In6PAs2Sb3 in P1 by PET-MAD-S 1.6 (machine-learned potential) => average volume per atom 31 Å3/atom
theta-CuAl2 in I4/mcm, +1.2% (100) biaxial strain by r2SCAN+D3(BJ) => average volume per atom 14 Å3/atom; vs expt.: unstrained CuAl2 (I4/mcm): volume = 14.96 Å³/atom (diffraction)
orthorhombic Al3Cu2NiZrSc2 in Amm2, +2.25% (100) biaxial strain by DFT-PBEsol => average volume per atom 16 Å3/atom
trigonal Pt3NbS3Se5 in P3m1 by r2SCAN+D3(BJ) => average volume per atom 21 Å3/atom
Li2BeSnSe4 in I-4 by DFT-PBEsol => average volume per atom 23 Å3/atom
Nb3B4 in Immm, +2% biaxial strain in the (100) plane by hybrid DFT (HSE06) => average volume per atom 11 Å3/atom; vs expt.: unstrained Nb3B4 (Immm): volume = 10.97 Å³/atom (diffraction)
monoclinic Cd5Au in P21/m by DFT (r2SCAN) => average volume per atom 21 Å3/atom
rhombohedral ordered Ga0.625Al0.375N in R3m by DFT-PBEsol => average volume per atom 11 Å3/atom
NpNi2Ge2 in I4/mmm by rVV10 (remark: not the ground state) => average volume per atom 17 Å3/atom
trigonal Zr4S5Se2Te in P3m1, under 6 GPa pressure by GFN1-xTB (tight binding) (remark: doubtful: it relaxed to a cell whose proportions differ from the given one's by over 8%) => average volume per atom 20 Å3/atom
Sn5Pb3Si2 in Imm2 by DFT-PBEsol => average volume per atom 33 Å3/atom
orthorhombic ZnSnCd2O4 in Imm2 by DFT (LDA) (remark: doubtful: it relaxed to a cell whose proportions differ from the given one's by over 8%) => average volume per atom 14 Å3/atom
rhombohedral ordered Ba0.8Ca0.2Te in R-3m by hybrid DFT (HSE06) => average volume per atom 41 Å3/atom
monoclinic Hg2MgTe3 in Cc by DFT-PBEsol => average volume per atom 34 Å3/atom
tetragonal CdHgSeTe in P-4m2 by DFT-PBEsol => average volume per atom 31 Å3/atom
orthorhombic F in Fmmm, under 2 GPa pressure by HSE06+D3 => average volume per atom 13 Å3/atom
rhombohedral ZnCaAsH in R-3m by MACE-MPA-0 (machine-learned potential) => average volume per atom 18 Å3/atom
YGaCu2O2Se2 in P4mm by MACE-MPA-0 (machine-learned potential) => average volume per atom 18 Å3/atom
TaWCSi in R3m by DFT (r2SCAN) => average volume per atom 14 Å3/atom
orthorhombic YCl3 in Pmmn by hybrid DFT (HSE06) => average volume per atom 32 Å3/atom; vs expt.: YCl3 (C2/m): volume = 31.05 Å³/atom (diffraction)
tetragonal AgNi2Sc3 in P4/mmm, +2.4% (100) biaxial strain by PET-OMAD-S (machine-learned potential) => average volume per atom 17 Å3/atom
monoclinic Al7NiRh2Pt4 in C2/m by DFT-PBEsol => average volume per atom 14 Å3/atom
monoclinic SnPb2SrTe3S in Pm, [100] axis strained uniaxially by +1% by DFT-PBEsol => average volume per atom 32 Å3/atom
orthorhombic Ga2MoTi3 in Cmmm by hybrid DFT (HSE06) => average volume per atom 16 Å3/atom
orthorhombic AlTi5ZrAs2 in Amm2 by DFT (r2SCAN) => average volume per atom 17 Å3/atom
trigonal PtRbCsC2 in P3m1 by DFT (LDA) => average volume per atom 26 Å3/atom
rhombohedral HfOI2 in R3m, under 0.5 GPa pressure by vdW-DF-cx => average volume per atom 23 Å3/atom
LiO2 in Fm-3m by hybrid DFT (HSE06) => average volume per atom 8 Å3/atom; vs expt.: volume = 8.59 Å³/atom (diffraction)
InGaMgO4 in R3m by optB88-vdW => average volume per atom 12 Å3/atom
triclinic Pb2Zn2AsP2Sb in P1 by DFT-PBEsol => average volume per atom 26 Å3/atom
rhombohedral NiCo3Ta2Si6 in R3m by DFT-PBEsol => average volume per atom 14 Å3/atom
Hg2Zn3S3Te2 in R3m by r2SCAN+rVV10 => average volume per atom 25 Å3/atom